PET-MAD-S 1.6 (machine-learned potential) gives Ti2VC3 (No. 139) a stiffness matrix element C44 of 150.6 GPa, an isotropic Poisson ratio (VRH) of 0.210, a polycrystalline P-wave velocity of 9.537 km s⁻¹, a speed of sound (shear waves, polycrystal) of 5.777 km s⁻¹ and a Debye temperature ΘD from the average sound velocity of 887.2 K.
r2SCAN gives hexagonal diamond Si (P63/mmc) (+0.5% uniaxial strain along [11-20]) a total energy per atom referenced to zero strain of 0.284 meV atom⁻¹ and a uniaxial stress (+ tensile, − compressive) of 0.907 GPa.
LDA gives TiNiGe (No. 216) (in the unit cell of TiPtGe) a theoretical minimum direct energy gap of 1.251 eV.
LAK predicts that Sn2Si (No. 141) has a D(E) averaged from about 0.4 eV below to about 0.4 eV above EF of 0.371 states/eV per atom.
PBEsol predicts that B1 ScN (remark: without LO-TO splitting) has an ω_max(Γ) of 305 cm-1. Measurements on ScN (Fm-3m) find a highest zone-centre phonon of 340.7 cm⁻¹ (film, spectroscopic ellipsometry).
PBEsol gives NaLi2F3 (No. 71) a direction-averaged optical dielectric constant of 2.003 and a directionally averaged long-wavelength refractive index of 1.415.
PBEsol predicts that KZnSb (No. 187) (under biaxial strain of +3% in the (0001) plane) has a lowest zone-center optical phonon frequency (negative if imaginary) of 78.40 cm-1.
SevenNet-0 (machine-learned potential) gives AgCuAl (No. 156) a stiffness matrix element C44 of 23.83 GPa, an isotropic Poisson ratio (VRH) of 0.409, a polycrystalline P-wave velocity of 4.302 km s⁻¹, a speed of sound (shear waves, polycrystal) of 1.687 km s⁻¹ and a Debye temperature ΘD from the average sound velocity of 229.8 K.